Compound; Space group; System; Method; Remark; Result; experiment
CuZn3Sn2; No. 25; (100)-plane biaxial strain: +0.5%; DFT-LDA; -; cell volume per atom 18.2 Å^3/atom; -
Sc2AlP3; No. 187; -; GGA-PBEsol; -; formation energy from the elements -1.01 eV atom⁻¹; -
zinc sulphide; No. 186; (0001)-plane biaxial strain: -1.6%; Stillinger-Weber (force field); -; "strain energy 3.769 meV/atom; mean in-plane stress (negative in compression) -2.184 GPa"; -
ordered AlP0.75As0.25; No. 121; (001)-plane biaxial strain: -1%; MACE-MPA-0 (machine-learned potential); -; cell volume per atom 21.1 Å^3/atom; -
NbMn2Al; No. 225; ferromagnetic order; GGA-PBE; -; computed band gap 0.00 eV; -
ZrSiC2; No. 156; -; SevenNet-0 (machine-learned potential); without LO-TO splitting; highest Γ-point phonon frequency 811 1/cm; -
InGaAlN3; No. 156; -; DFT-LDA; doubtful: it includes the strain energy of another functional's geometry; formation energy from the elements -0.55 eV atom⁻¹; -
HfSn2Se6; -; two-dimensional structure; GGA-PBEsol; -; ionization potential 6.05 eV; -
NaMgBO3; No. 15; -0.5% uniaxial strain parallel to [100]; GLLB-SC; -; electron effective mass m* 0.52 m0; -
vanadium disulfide; -; two-dimensional structure, uniaxial ε = -1.5% along the shortest lattice translation; PET-OMat-S (machine-learned potential); -; "strain energy 1.922 meV/atom; 2D uniaxial stress σ (positive in tension) -1.441 N/m"; -
ordered Ga0.25Al0.75N; No. 215; at 4 GPa; GGA-PBE; -; computed band gap 3.45 eV; Ga0.25Al0.75N (alloy, wurtzite, P63mc): band gap 5.25 eV (film, 300 K, deep-UV photoluminescence)
BiSbS3; No. 8; -; DFT-LDA; -; cell volume per atom 23.3 Å^3/atom; -